Simulation summary

When wurtzite ZnS (P63mc) is calculated with GGA-PBEsol, the bulk modulus is 79 GPa. In experiments on ZnS (P63mc), the bulk modulus is 76 GPa (single crystal).

When C54 TiSi2 (Fddd) (+1.5% uniaxial strain along [010]) is calculated with GGA-PBEsol, the resistivity at 300 K is 11.6 μΩ cm. Experimentally, unstrained TiSi2 (Fddd) has a resistivity of 16.9 μΩ cm (295 K).

We ran GGA-PBEsol on MoPdSi2 (P4/mmm) and found that its volume is 13.7 Å³ per atom.

When La4As3P (Pm-3m) is calculated with LDA, the shear modulus (Hill average) is 44.63 GPa, the Young's modulus (Hill average) is 112.2 GPa, the highest zone-centre vibration of the computed cell is 184.6 cm⁻¹, the energy of mixing from LaP and LaAs in the Fm-3m structure is 5.376 meV/atom, the Poisson's ratio (Hill average) is 0.258 and the longitudinal speed of sound in a polycrystal is 4.724 km/s.

We ran r²SCAN on K3Sb (P63/mmc) and found that its mean electron effective mass is 0.17 electron masses.

We ran GW (G₀W₀@PBE) on 3C-SiC (F-43m) (at 3 GPa) and found that its theoretical band gap is 2.15 eV. As measured, SiC (β (cubic, diamond-type), F-43m) at ambient pressure has a band gap of 2.2 eV.

We ran r²SCAN on fluorite CdF2 (Fm-3m) and found that its mean electron effective mass is 0.40 electron masses. Measurements on CdF2 (Fm-3m) find an electron mass of 0.4 m_e.

When CrB-type ScSi is calculated with GGA-PBEsol, the density of states within about 0.2 eV of the Fermi level is 0.517 states/eV per atom, the shear modulus (Hill average) is 73.36 GPa, the Young's modulus (Hill average) is 179.6 GPa, the Poisson's ratio (Hill average) is 0.224, the longitudinal speed of sound in a polycrystal is 7.752 km/s and the transverse speed of sound in a polycrystal is 4.622 km/s.